DFT results

| crystal | symmetry | case | experiment | functional | remark | result |
|---|---|---|---|---|---|---|
| LaAg2Al2(100) | #129 | thickness t = 13.2 Å | - | r²SCAN | - | work function 3.80 eV |
| bixbyite indium(III) oxide | - | W_In center (site 1 of 2), on 1 of 16 sublattice sites | - | PBEsol | doubtful: the moment doesn't fit the electron count, so bands are partly filled on this k-mesh | M_tot per cell 1.593 μB; largest single-site spin moment (m_max) 0.752 μB |
| CaZrP2 | #166 | Ti_Zr center, on 1 of 7 sublattice sites | - | PBEsol | - | energy of substitution 0.91 eV |
| Fr5Br4I(100) | #71 | thickness t = 7.9 Å | - | PBEsol | - | ionisation energy 5.12 eV |
| Mn8GaGe3 | #38 | - | - | r²SCAN | - | mean nearest-neighbour (NN) distance of gallium for a coordination number of 9 2.633 Å |
| Al2Nb2C3 | #12 | - | - | r²SCAN | - | Debye characteristic temperature from elastic data 565.7 K |
| KNaZnO2(001) | #15 | thickness t = 6.7 Å | - | r2SCAN+rVV10 | - | surface formation energy 0.69 J m-2 |
| Au3Ag3Al2 | P-62m | neutral Au-on-Ag antisite, 24-atom cell | - | r²SCAN | - | DOS near EF (about ±0.4 eV) 0.207 states/eV per atom |
| Y2RuCo(110) | #225 | thickness t = 11.8 Å | - | HSE12s | doubtful | work function 3.28 eV |
| Hf5Ru4Zn | #123 | - | - | MACE-MPA-0 (machine-learned potential) | - | B0 171 GPa |
| MgScGa | #157 | - | - | LDA | - | DOS near EF (about ±0.4 eV) 0.467 states/eV per atom |
| silver gallium telluride | #160 | - | AgGaTe2 (I-42d): volume = 29.51 Å³/atom (diffraction) | PET-MAD-S 1.6 (machine-learned potential) | - | atomic volume 31.4 A^3/atom |
| BaPdInGa(11-20) | #160 | thickness t = 4.5 Å | - | PBEsol | - | surface formation energy 0.76 J m-2 |
| Au2Ag3(0001) | #166 | thickness t = 11.8 Å | - | PBEsol | - | DOS near EF (about ±0.2 eV) 0.281 states/eV per atom |
| Co3Pt3Ni2 | Immm | - | - | PBEsol | - | unit-cell edge length a 3.628 Å; unit cell dimension b 3.705 Å; unit cell dimension c 14.69 Å; crystal density 14.79 g/cm³; avg. NN distance rNN 2.547 Å; shortest interatomic distance 2.524 Å |
| FrCs2NbO4 | #121 | - | - | r²SCAN | - | atomic volume 26.3 A^3/atom |